Computed values

Crystal	Space group	System	Theory	Volume [Å³ per atom]	experimental value
Al1 Cu2 In1 S4	I-4	-	PBE+D3(BJ)	19.7	-
orthorhombic tridymite (SiO2)	C2221	(001) biaxial strain, ε = +1%	DFT-PBE	16.0	unstrained SiO2 (C2221): volume 15.08 Å³/atom (diffraction)
Cu2 O2 Sr1	I41/amd	-	DFT-PBE	15.2	-
Pd2 S1 Se3	P21	(001) biaxial strain, ε = +1.5%	rev-vdW-DF2	20.4	-
CdNiO2	R-3m	+1.2% biaxial strain in the (0001) plane	PBE+U	11.7	-
Ge1 O6 Si2	C2/c	-	rigid-ion Morse (force field)	11.0	-
HfTaMoSi6	P2	+2.4% biaxial strain in the (100) plane	SevenNet-0 (machine-learned potential)	15.1	-
Mg3VO4	Pm-3m	-	DFT-r2SCAN	9.5	-
Mn2Fe2CoNi3	P4mm	-	PET-OMat-S (machine-learned potential)	11.1	-
Ta8Nb2B5	C2/m	-	r2SCAN+rVV10	14.4	-
Cd1 S1 Se4	Pmn21	uniaxial strain ∥ [100]: +1.6%	MACE-MPA-0+D3(BJ) (machine-learned potential)	31.4	-
Mo3IrPt2Si3	P3m1	-	PET-OMat-S (machine-learned potential)	17.1	-
As1 S1 Zn1	Pnma	-	DFT-r2SCAN	22.6	-
BaMg2Sb2	P-3m1	-	DFT-PBE	33.1	volume 31.92 Å³/atom (diffraction)
orthorhombic SrH2	-	-	optB88-vdW	14.7	volume 14.93 Å³/atom (293 K, diffraction)
Ga1 La2 O6 Sc1	Fm-3m	-	DFT-PBEsol	12.3	-
Al1 As2 B1	P-6m2	-	PBE+D3(BJ)	21.0	-
La1 Na1 O6 Pb2	I-42m	-	BLYP	16.1	-
Ba2 Fe1 O6 V1	Pmm2	uniaxial strain ∥ [100]: -2.4%	DFT-PBEsol	12.4	-
Cd1 S2 Zn1	P3m1	(0001) biaxial strain, ε = -0.5%	DFT-PBEsol	21.8	-
Mo4S5SeTe2	P3m1	at 2 GPa	r2SCAN+D3(BJ)	19.1	-
hcp Ni	-	under 4.5 GPa	DFT-PBEsol	10.2	Ni (Fm-3m) at ambient pressure: volume 10.94 Å³/atom (diffraction)
Co1 Fe1 Mn2	F-43m	(111) biaxial strain, ε = +2%	MEAM (force field)	12.1	-
Cd3 Hg1 S2 Se2	P3m1	-	DFT-r2SCAN	27.3	-